Crystal  Space group  Case  experimental value  Functional  Remark  Result
rock-salt SnSe  Fm-3m  -  volume = 27.27 Å³/atom (diffraction)  PBEsol  -  mean atomic volume 26.4 Å3/atom
PtNiTe2  R3m  (11-20) surface, 7.8 Å film  -  PBE  -  work function φ 4.68 eV
rhombohedral GeBi2S2Te2  R3m  2D sheet, 1 layer thick  -  PBE  doubtful  electron affinity (EA) 5.22 eV
rhombohedral ordered Sn0.125Si0.375Ge0.5  R3m  arsenic substitutional on germanium (AsGe) (site 2 of 4), with 25% arsenic  -  r²SCAN  -  N(E) within ~0.4 eV of EF 0.226 states/eV per atom
monoclinic W6C5 (010)  C2/m  13.7 Å thin film  -  PBEsol  -  work function φ 4.72 eV
cubic Co2Ta  Fd-3m  iron substitutional on cobalt (FeCo), substituted fraction x = 1/16  -  PBEsol  doubtful  net magnetic moment of the simulation cell (spin only) 5.872 Bohr magnetons
trigonal Zr4Hf2CN5  P3m1  neutral carbon antisite on the nitrogen site (CN) (site 2 of 5), 36-atom supercell  -  PBEsol  -  mean outward relaxation of the nearest neighbours around the defect -0.010 Å; largest host-atom relaxation distance 0.024 Å
trigonal Cd2AsBr (11-20)  P3m1  8.9 Å thin film  -  PBEsol  -  surface energy 0.17 J/m²